Computed values

Compound & Symmetry & Method & Calculated band gap E$_{g}$ [eV] & measured \\
\hline
CuAlTe2 & I-42d & RPBE & 0.93 & band gap 2.06 eV \\